crystal, symmetry, system, method, result, observed
Ba2MgOsO6, Fm-3m, at 3 GPa, DFT-PBEsol, a-axis lattice constant 7.968 Å; calculated density 7.682 g/cm³; ⟨dNN⟩ 2.114 Å; ⟨d⟩ from the Mg site to its 6 NNs 2.065 Å, "Ba2MgOsO6 (double perovskite, Fm-3m) at ambient pressure: a = 8.076 Å"
V5CN4, R-3m, -, DFT-r2SCAN, a-axis lattice constant 2.907 Å; lattice constant c 35.60 Å; calculated density 6.172 g/cm³; ⟨dNN⟩ 2.040 Å; shortest bond length from N to its first coordination sphere 2.040 Å; longest N–neighbour distance in the first coordination sphere 2.109 Å, -
K2TaNbO6, R3m, +1.5% biaxial strain in the (0001) plane, DFT-PBE, a-axis lattice constant 5.797 Å; lattice constant c 13.93 Å; calculated density 5.506 g/cm³; ⟨dNN⟩ 2.094 Å; shortest bond length from O to its first coordination sphere 1.919 Å; longest O–neighbour distance in the first coordination sphere 2.164 Å, -
CrGaF5, Immm, +3% (010) biaxial strain, DFT-PBEsol, a-axis lattice constant 3.861 Å; b lattice parameter 6.172 Å; lattice constant c 7.872 Å; calculated density 3.837 g/cm³; ⟨dNN⟩ 1.922 Å; shortest bond length from Ga to its first coordination sphere 1.878 Å, -
CrFeAlSb, P21, uniaxial strain ε = -2% along [001], DFT-PBE, a-axis lattice constant 4.953 Å; b lattice parameter 5.079 Å; lattice constant c 4.846 Å; calculated density 6.990 g/cm³; ⟨dNN⟩ 2.540 Å; shortest bond length from Cr to its first coordination sphere 2.596 Å, -
ordered Ga0.75Al0.25Sb, Pmm2, uniaxial strain ε = +0.75% along [010], DFT-PBEsol, a-axis lattice constant 4.338 Å; b lattice parameter 8.743 Å; lattice constant c 6.086 Å; calculated density 5.203 g/cm³; ⟨dNN⟩ 2.653 Å; shortest bond length from Sb to its first coordination sphere 2.650 Å, -
α-Ga4GeO8, C2/m, -, DFT-PBEsol, a-axis lattice constant 12.24 Å; b lattice parameter 3.016 Å; lattice constant c 9.414 Å; calculated density 5.595 g/cm³; ⟨dNN⟩ 1.856 Å; angle β between the conventional lattice vectors a and c 125.0 °, "a = 12.169, b = 3.005, c = 9.414 Å (diffraction, on the paper's own axes)"
PbZnSe2, R3m, at 4.5 GPa, DFT-PBEsol, a-axis lattice constant 3.919 Å; lattice constant c 23.80 Å; calculated density 6.773 g/cm³; ⟨dNN⟩ 2.494 Å; shortest bond length from Pb to its first coordination sphere 2.774 Å; longest Pb–neighbour distance in the first coordination sphere 2.774 Å, -
TaTiV2O8, Cm, -3% (001) biaxial strain, DFT-PBEsol, a-axis lattice constant 11.96 Å; b lattice parameter 3.675 Å; lattice constant c 6.618 Å; calculated density 5.480 g/cm³; ⟨dNN⟩ 1.843 Å; shortest bond length from O to its first coordination sphere 1.711 Å, -
AlVO4, Cmmm, -, DFT-PBE, a-axis lattice constant 6.229 Å; b lattice parameter 6.503 Å; lattice constant c 2.828 Å; calculated density 4.115 g/cm³; ⟨dNN⟩ 1.881 Å, -
ordered PbHf0.5Ti0.5O3, Pmm2, -, DFT-PBEsol, a-axis lattice constant 4.019 Å; b lattice parameter 7.937 Å; lattice constant c 4.195 Å; calculated density 9.143 g/cm³; ⟨dNN⟩ 2.039 Å; shortest interatomic distance involving Pb 2.479 Å, -
ordered Sn0.25Ge0.75, P-3m1, -0.8% (0001) biaxial strain, DFT-PBEsol, a-axis lattice constant 4.129 Å; lattice constant c 13.74 Å; calculated density 5.510 g/cm³; ⟨dNN⟩ 2.497 Å; shortest bond length from Ge to its first coordination sphere 2.458 Å; longest Ge–neighbour distance in the first coordination sphere 2.583 Å, -